DFT results

| Formula | Symmetry | Case | Theory | Remark | Result | lab value |
|---|---|---|---|---|---|---|
| CrZrV$_2$O$_6$ | R3 | temperature: 300 | Boltzmann equation in r2SCAN | without scattering by spins | mean lattice thermal conductivity at 300 K by the Boltzmann equation in r2SCAN 15.69 W/(m K); lattice thermal conductivity in its worst direction at 300 K by the Boltzmann equation in r2SCAN 15.56 W/(m K); ratio of the best direction's lattice thermal conductivity to the worst's at 300 K by the Boltzmann equation in r2SCAN 1.02 | - |
| AlSbO$_4$ | Cmmm | temperature: 300 | Boltzmann equation in r2SCAN | - | mean lattice thermal conductivity at 300 K by the Boltzmann equation in r2SCAN 43.95 W/(m K); lattice thermal conductivity in its worst direction at 300 K by the Boltzmann equation in r2SCAN 27.74 W/(m K); ratio of the best direction's lattice thermal conductivity to the worst's at 300 K by the Boltzmann equation in r2SCAN 2.11; mean width of the phonons, as a share of their frequency, at 300 K by the Boltzmann equation in r2SCAN 0.76 %; share of the lattice thermal conductivity that is tunnelling between modes at 300 K by the Boltzmann equation in r2SCAN 0.62 % | - |
| CaAl$_9$Bi$_2$Sb$_7$Te | R3m | temperature: 300 | Boltzmann equation in r2SCAN | - | mean lattice thermal conductivity at 300 K by the Boltzmann equation in r2SCAN 12.75 W/(m K); lattice thermal conductivity in r2SCAN at 300 K in the worst direction 4.20 W/(m K); ratio of the lattice thermal conductivity in r2SCAN at 300 K in the best direction to that in the worst 4.1; mean width of the phonons, as a share of their frequency, in r2SCAN at 300 K 0.3 %; share of the lattice thermal conductivity that is tunnelling between modes at 300 K by the Boltzmann equation in r2SCAN 1.08 % | - |
| ordered GeSe$_{0.5}$S$_{0.5}$ | Pmc2$_1$ | temperature: 300 | Boltzmann equation in r2SCAN+rVV10 | - | mean lattice thermal conductivity at 300 K by the Boltzmann equation in r2SCAN 4.56 W/(m K); lattice thermal conductivity in its worst direction at 300 K by the Boltzmann equation in r2SCAN 1.55 W/(m K); ratio of the best direction's lattice thermal conductivity to the worst's at 300 K by the Boltzmann equation in r2SCAN 5.76; mean width of the phonons, as a share of their frequency, at 300 K by the Boltzmann equation in r2SCAN 1.23 %; share of the lattice thermal conductivity that is tunnelling between modes at 300 K by the Boltzmann equation in r2SCAN 1.71 % | - |
| CaTiVCo$_2$Sb$_3$ | P3m1 | temperature: 300 | Boltzmann equation in r2SCAN | - | mean lattice thermal conductivity at 300 K by the Boltzmann equation in r2SCAN 7.34 W/(m K); lattice thermal conductivity in r2SCAN at 300 K in the worst direction 4.26 W/(m K); ratio of the lattice thermal conductivity in r2SCAN at 300 K in the best direction to that in the worst 2.1; mean width of the phonons, as a share of their frequency, in r2SCAN at 300 K 0.7 %; share of the lattice thermal conductivity that is tunnelling between modes at 300 K by the Boltzmann equation in r2SCAN 1.36 % | - |
| AgCuZnSiTe$_4$ | I$\bar{4}$ | temperature: 300 | Boltzmann equation in r2SCAN+rVV10 | - | mean lattice thermal conductivity at 300 K by the Boltzmann equation in r2SCAN 3.30 W/(m K); lattice thermal conductivity in its worst direction at 300 K by the Boltzmann equation in r2SCAN 3.14 W/(m K); ratio of the best direction's lattice thermal conductivity to the worst's at 300 K by the Boltzmann equation in r2SCAN 1.07; mean width of the phonons, as a share of their frequency, at 300 K by the Boltzmann equation in r2SCAN 1.84 %; share of the lattice thermal conductivity that is tunnelling between modes at 300 K by the Boltzmann equation in r2SCAN 2.76 % | - |
| pyrochlore Nd$_2$Sn$_2$O$_7$ | - | temperature: 300, grain: 20 | Boltzmann equation in r2SCAN | - | mean lattice thermal conductivity at 300 K by the Boltzmann equation in r2SCAN 5.77 W/(m K); lattice thermal conductivity in its worst direction at 300 K by the Boltzmann equation in r2SCAN 5.77 W/(m K); ratio of the best direction's lattice thermal conductivity to the worst's at 300 K by the Boltzmann equation in r2SCAN 1.00; mean width of the phonons, as a share of their frequency, at 300 K by the Boltzmann equation in r2SCAN 2.65 %; share of the lattice thermal conductivity that is tunnelling between modes at 300 K by the Boltzmann equation in r2SCAN 7.14 %; mean lattice thermal conductivity in r2SCAN at 300 K in grains of 20 nm 2 W/(m K) | - |
| Ba$_6$Cu$_3$Sn$_3$SbSe$_{16}$ | R3c | temperature: 300 | Boltzmann equation in r2SCAN | - | mean lattice thermal conductivity at 300 K by the Boltzmann equation in r2SCAN 0.63 W/(m K); lattice thermal conductivity in its worst direction at 300 K by the Boltzmann equation in r2SCAN 0.60 W/(m K); ratio of the best direction's lattice thermal conductivity to the worst's at 300 K by the Boltzmann equation in r2SCAN 1.19; mean width of the phonons, as a share of their frequency, in r2SCAN at 300 K 4.1 %; share of the lattice thermal conductivity that is tunnelling between modes in r2SCAN at 300 K 31 % | - |
| LiHfZrRh2CuSn2 | R3m | temperature: 300 | Boltzmann equation in r2SCAN+rVV10 | - | mean lattice thermal conductivity at 300 K by the Boltzmann equation in r2SCAN 2.03 W/(m K); lattice thermal conductivity in its worst direction at 300 K by the Boltzmann equation in r2SCAN 1.96 W/(m K); ratio of the best direction's lattice thermal conductivity to the worst's at 300 K by the Boltzmann equation in r2SCAN 1.10; mean width of the phonons, as a share of their frequency, at 300 K by the Boltzmann equation in r2SCAN 3.19 %; share of the lattice thermal conductivity that is tunnelling between modes at 300 K by the Boltzmann equation in r2SCAN 12.98 % | - |
| Mg$_3$H$_4$O | P3m1 | temperature: 300 | Boltzmann equation in r2SCAN+rVV10 | - | mean lattice thermal conductivity at 300 K by the Boltzmann equation in r2SCAN 18.68 W/(m K); lattice thermal conductivity in its worst direction at 300 K by the Boltzmann equation in r2SCAN 1.00 W/(m K); ratio of the lattice thermal conductivity in r2SCAN with dispersion forces at 300 K in the best direction to that in the worst 27.5; mean width of the phonons, as a share of their frequency, in r2SCAN with dispersion forces at 300 K 1.4 %; share of the lattice thermal conductivity that is tunnelling between modes at 300 K by the Boltzmann equation in r2SCAN 1.00 % | - |
| AgAlSi$_2$As$_4$ | I$\bar{4}$ | temperature: 300, grain: 50 | Boltzmann equation in r2SCAN | - | mean lattice thermal conductivity at 300 K by the Boltzmann equation in r2SCAN 11.30 W/(m K); lattice thermal conductivity in its worst direction at 300 K by the Boltzmann equation in r2SCAN 9.65 W/(m K); ratio of the best direction's lattice thermal conductivity to the worst's at 300 K by the Boltzmann equation in r2SCAN 1.26; mean width of the phonons, as a share of their frequency, at 300 K by the Boltzmann equation in r2SCAN 0.66 %; share of the lattice thermal conductivity that is tunnelling between modes at 300 K by the Boltzmann equation in r2SCAN 0.71 %; mean lattice thermal conductivity in r2SCAN at 300 K in grains of 50 nm 3.8 W/(m K) | - |
| Y2O3 | R-3c | temperature: 300, grain: 20 | Boltzmann equation in r2SCAN | - | mean lattice thermal conductivity at 300 K by the Boltzmann equation in r2SCAN 13.36 W/(m K); lattice thermal conductivity in its worst direction at 300 K by the Boltzmann equation in r2SCAN 12.60 W/(m K); ratio of the best direction's lattice thermal conductivity to the worst's at 300 K by the Boltzmann equation in r2SCAN 1.09; mean width of the phonons, as a share of their frequency, at 300 K by the Boltzmann equation in r2SCAN 1.58 %; share of the lattice thermal conductivity that is tunnelling between modes at 300 K by the Boltzmann equation in r2SCAN 2.43 %; mean lattice thermal conductivity in r2SCAN at 300 K in grains of 20 nm 4.2 W/(m K) | Y2O3 (cubic, Ia-3): thermal conductivity 13.5 W/(m K) (single crystal, 300 K) |
| HgTe$_5$ | P3$_2$21 | temperature: 300 | Boltzmann equation in r2SCAN+rVV10 | - | mean lattice thermal conductivity at 300 K by the Boltzmann equation in r2SCAN 0.53 W/(m K); lattice thermal conductivity in its worst direction at 300 K by the Boltzmann equation in r2SCAN 0.47 W/(m K); ratio of the best direction's lattice thermal conductivity to the worst's at 300 K by the Boltzmann equation in r2SCAN 1.39; mean width of the phonons, as a share of their frequency, at 300 K by the Boltzmann equation in r2SCAN 3.24 %; share of the lattice thermal conductivity that is tunnelling between modes at 300 K by the Boltzmann equation in r2SCAN 20.07 % | - |
| ordered W$_{0.5}$Mo$_{0.5}$SeS | Pm | temperature: 300 | Boltzmann equation in r2SCAN+rVV10 | - | mean lattice thermal conductivity at 300 K by the Boltzmann equation in r2SCAN 40.75 W/(m K); lattice thermal conductivity in r2SCAN with dispersion forces at 300 K in the worst direction 2.78 W/(m K); ratio of the best direction's lattice thermal conductivity to the worst's at 300 K by the Boltzmann equation in r2SCAN 24.35 | - |
| ZnO | F-43m | temperature: 300, grain: 20 | Boltzmann equation in r2SCAN | - | mean lattice thermal conductivity at 300 K by the Boltzmann equation in r2SCAN 52.98 W/(m K); lattice thermal conductivity in its worst direction at 300 K by the Boltzmann equation in r2SCAN 52.98 W/(m K); ratio of the best direction's lattice thermal conductivity to the worst's at 300 K by the Boltzmann equation in r2SCAN 1.00; mean width of the phonons, as a share of their frequency, at 300 K by the Boltzmann equation in r2SCAN 0.72 %; share of the lattice thermal conductivity that is tunnelling between modes at 300 K by the Boltzmann equation in r2SCAN 0.50 %; mean lattice thermal conductivity in r2SCAN at 300 K in grains of 20 nm 11.7 W/(m K) | ZnO (P63mc): thermal conductivity 60 W/(m K) (300 K) |
| MgAgSb | I$\bar{4}$c2 | temperature: 300 | Boltzmann equation in r2SCAN+rVV10 | - | mean lattice thermal conductivity at 300 K by the Boltzmann equation in r2SCAN 0.54 W/(m K); lattice thermal conductivity in its worst direction at 300 K by the Boltzmann equation in r2SCAN 0.53 W/(m K); ratio of the best direction's lattice thermal conductivity to the worst's at 300 K by the Boltzmann equation in r2SCAN 1.08; mean width of the phonons, as a share of their frequency, at 300 K by the Boltzmann equation in r2SCAN 6.80 %; share of the lattice thermal conductivity that is tunnelling between modes at 300 K by the Boltzmann equation in r2SCAN 41.00 % | thermal conductivity 0.85 W/(m K) (300 K, less the electrons' part, fit to measured lattice thermal conductivity) |